DFT results

| Crystal | Symmetry | Case | experiment | Method | Remark | Average volume per atom [A^3/atom] |
|---|---|---|---|---|---|---|
| SnGd4PTe2 | Imma, no. 74 | 46% unlike-species pairs, C2/m ordering | - | r2SCAN | - | 28.9 |
| TiRb2ClBr5 | I4mm, no. 107 | - | - | vdW-DF | - | 34.6 |
| HgCu5 | Amm2 | - | - | PET-MAD-S 1.6 (machine-learned potential) | - | 13.3 |
| L21 AlCo2Mn | - | (001) in-plane biaxial strain of -0.75% | - | PBEsol | - | 11.1 |
| Hf-Ta-Ti-Cr compound Hf2TaTiCr8 | P-4m2, no. 115 | - | - | AM05 | - | 13.6 |
| NaCl-type CdTe | - | (111) in-plane biaxial strain of +1.5% | unstrained CdTe (F-43m): volume = 34.01 Å³/atom (diffraction) | r2SCAN | - | 28.6 |
| CO2 | R-3c | - | CO2 (Pa-3): volume = 14.82 Å³/atom (150 K, diffraction) | r2SCAN+D3(BJ) | - | 13.9 |
| Mn-Ga compound MnGa4 | Im-3m, no. 229 | - | - | r2SCAN+rVV10 | not the ground state | 16.9 |
| KHf3O2 | Immm | - | - | HSE06 | - | 17.8 |
| C22H12S4 | P-1, no. 2 | under 2 GPa pressure | C22H12S4 (P-1) at ambient pressure: volume = 10.92 Å³/atom (93 K, diffraction) | r2SCAN+rVV10 | - | 9.7 |
| Ta2SnS6 | P-1 | - | - | r2SCAN+D3(BJ) | - | 22.1 |
| Ca4Sr2SeTe5 | C2/m, no. 12 | +2% [010] uniaxial strain | - | PBEsol | - | 32.1 |
| Ta-Zr-Fe compound Ta4ZrFe5 | P4/mmm, no. 123 | under 6 GPa pressure | - | PET-OMat-S (machine-learned potential) | - | 14.3 |
| manganese gallium silicide Mn2Ga2Si | P-3m1, no. 164 | (0001) in-plane biaxial strain of -1% | - | PET-OMat-S (machine-learned potential) | - | 14.2 |
| Ni-In compound Ni2In3 | P-3m1, no. 164 | +0.75% [11-20] uniaxial strain | unstrained Ni2In3 (P-3m1): volume = 17.65 Å³/atom (diffraction) | r2SCAN | - | 17.7 |
| Ga4As3F3 | Cm | - | - | WC | - | 18.8 |
| Ru-Ni-Al compound Ru2NiAl2 | I4mm, no. 107 | +2.4% [001] uniaxial strain | - | r2SCAN | - | 12.9 |
| HfSiO4 | P-4m2, no. 115 | - | HfSiO4 (I41/amd): volume = 10.73 Å³/atom (diffraction) | SevenNet-l3i5 (machine-learned potential) | - | 10.3 |
| CrIr7 | Fm-3m | +3% biaxial strain in the (111) plane | - | MS-PBEl | - | 14.4 |
| Ge2H4O2SSe | Pc, no. 7 | - | - | rVV10 | - | 14.8 |
| silver aluminum selenide AgAlSe2 | P-4m2, no. 115 | - | AgAlSe2 (I-42d): volume = 23.83 Å³/atom (diffraction) | r2SCAN+D3(BJ) | - | 24.2 |
| C18H10Cl2O2S2 | P-1, no. 2 | under 4.5 GPa pressure | C18H10Cl2O2S2 (P-1) at ambient pressure: volume = 11.20 Å³/atom (130 K, diffraction) | r2SCAN+D4 | doubtful: the cell isn't fully relaxed | 9.3 |
| La2InTe | R-3m | R-3m order | - | PBEsol | - | 33.2 |
| Hg4CdSeTe4 | Imm2, no. 44 | - | - | r2SCANh | - | 33.8 |
| Ni2Cu3Au3 | P2/m | - | - | EAM (force field) | - | 13.8 |
| Ni2Ge3Si | Aem2, no. 39 | under 3 GPa pressure | - | PBEsol | - | 13.9 |
| indium zinc sulfide In4ZnS3 | P2/c, no. 13 | - | - | PBEsol | - | 21.7 |
| lanthanum yttrium oxide LaY2O4 | Cmcm, no. 63 | (001) in-plane biaxial strain of -1.5% | - | HISS | - | 14.4 |
| AgNi8In3 | R3m | +0.5% biaxial strain in the (10-10) plane | - | PBEsol | - | 13.2 |
| Nb | - | - | volume = 18.56 Å³/atom (diffraction) | PBEsol | - | 17.5 |
| PdV2S2Se4 | C2/m | - | - | rVV10 | - | 20.0 |
| Fe-Pd compound Fe7Pd | I4/mmm, no. 139 | - | - | r2SCAN+rVV10 | - | 12.2 |